{"compound": "Cu2ZnI4", "space_group": "I-42m", "system": "(101) surface, 15.9 Å film", "method": "HSE06", "computed energy gap [eV]": 3.29, "measured": "Cu2ZnI4 (I-42m): band gap 3.1 eV (film, optical absorption)"}
{"compound": "ordered SnS1.5Te0.5", "space_group": "P3m1, no. 156", "system": "Se_S center (site 3 of 6), sublattice concentration 1/18", "method": "mBEEF", "remark": "doubtful: it includes the strain energy of another functional's geometry", "substitution energy [eV]": 0.11}
{"compound": "AgAuPdSn(110) surface", "space_group": "F-43m, no. 216", "system": "4.6 Å thin film", "method": "PBEsol", "E_vac − EF [eV]": 4.51}
{"compound": "ordered H3In0.5Ga0.5NF3", "space_group": "Cm, no. 8", "method": "r2SCAN", "CBM effective mass [m_e]": 0.55}
{"compound": "CuAlSe2(11-20) surface", "space_group": "R3m, no. 160", "system": "11.9 Å thin film", "method": "r²SCAN+rVV10", "computed energy gap [eV]": 0.79, "measured": "bulk CuAlSe2 (I-42d): band gap 2.67 eV (295 K)"}
{"compound": "InAlS2Se", "space_group": "Cmc21, no. 36", "system": "2D form, 1 layer thick", "method": "r²SCAN+D3(BJ)", "CBM depth below vacuum [eV]": 4.44}
{"compound": "ordered InP0.5As0.5(010) surface", "space_group": "Pmn21, no. 31", "system": "17.0 Å thin film", "method": "MGGAC", "VBM depth below vacuum [eV]": 5.56}
{"compound": "ordered WS1.4Se0.6", "system": "2D form", "method": "HISS", "remark": "doubtful", "VBM depth below vacuum [eV]": 5.93}
{"compound": "V3Ru2Ga2", "space_group": "R-3m", "system": "(10-11) surface, 7.2 Å film", "method": "r2SCAN", "E_vac − EF [eV]": 4.56}
{"compound": "ScHf5N6", "space_group": "C2/m", "system": "P substituting for N (site 1 of 2), 1 in 18", "method": "HSE06", "electronic DOS in a window of about ±0.4 eV centered on the Fermi energy [states/eV per atom]": 0.253}
{"compound": "Magnéli phase Ti5O9", "system": "Mg_Ti center (site 1 of 6), sublattice concentration 1/10", "method": "r2SCAN", "substitution energy [eV]": 0.08}
{"compound": "orthorhombic perovskite BiInO3", "space_group": "Pna21, no. 33", "method": "HSEsol", "computed direct band gap [eV]": 4.286}
{"compound": "MnNi6Zn", "space_group": "P4/mmm, no. 123", "method": "PBEsol+DMFT", "maximum long-time d-shell magnetic moment in the paramagnetic phase [μ_B]": 3.377, "maximum instantaneous local moment of a d shell [μ_B]": 3.578}
{"compound": "Co3CuS8", "space_group": "R-3, no. 148", "system": "Te_S center (next to 3 Co and 1 S), sublattice concentration 1/16", "method": "r2SCAN", "substitution energy [eV]": 0.88}
{"compound": "ScAu3(001) surface", "space_group": "Pmmn, no. 59", "system": "14.9 Å thin film", "method": "LDA (VWN)", "electronic DOS in a window of about ±0.2 eV centered on the Fermi energy [states/eV per atom]": 0.467}
{"compound": "ordered In0.75Ga0.25Te0.5S0.5", "space_group": "Pm, no. 6", "method": "HSE06+D3(BJ)", "computed energy gap [eV]": 0.81}
{"compound": "Hf6InN(11-20) surface", "space_group": "R-3, no. 148", "system": "12.6 Å thin film", "method": "r²SCAN+SOC", "remark": "doubtful: it includes the strain energy of another functional's geometry", "specific surface energy [J/m²]": 2.11}
{"compound": "ordered Sn0.5Ge0.5SeTe", "space_group": "P1, no. 1", "method": "HSEsol", "strong optical absorption onset E_onset at 10 μm⁻¹ [eV]": 1.817, "R(589 nm) [%]": 41.44, "refractive index at a wavelength of 589 nm": 4.297, "k (589 nm)": 1.137, "refractive index at a wavelength of 193 nm": 1.613, "k (193 nm)": 2.172}
{"compound": "Cd5HgSe4Te2", "space_group": "Cm", "system": "Bi substituting for Te (next to 3 Cd and 1 Hg), 1 in 6", "method": "PBEsol", "remark": "doubtful", "substitution energy [eV]": 1.62}
{"compound": "AuCu7Sn8", "space_group": "P-3m1", "system": "neutral Sn vacancy (site 2 of 4), 48-atom cell, from the pure elements", "method": "r²SCAN+D3(BJ)-ATM+SOC", "remark": "doubtful: it includes the strain energy of another functional's geometry", "E_f [eV]": 1.73}
{"compound": "Pt3Ga", "space_group": "I4/mcm, no. 140", "method": "HSE06", "computed energy gap [eV]": 0.00}
{"compound": "Ti2AlSn", "space_group": "P4/mmm, no. 123", "system": "neutral Al_i center, 32-atom supercell, referenced to the pure elements", "method": "HSE06", "remark": "doubtful: it includes the strain energy of another functional's geometry", "E_f [eV]": 3.50}
{"compound": "YNi2Al2", "space_group": "I4/mmm", "method": "r2SCAN", "computed energy gap [eV]": 0.00}
{"compound": "HfTiSnSe5S", "space_group": "Cm, no. 8", "method": "GAM", "remark": "doubtful: it includes the strain energy of another functional's geometry", "E_mix (ref. HfTiSnS6 and HfTiSnSe6, both Cm) [meV per atom]": -7.107}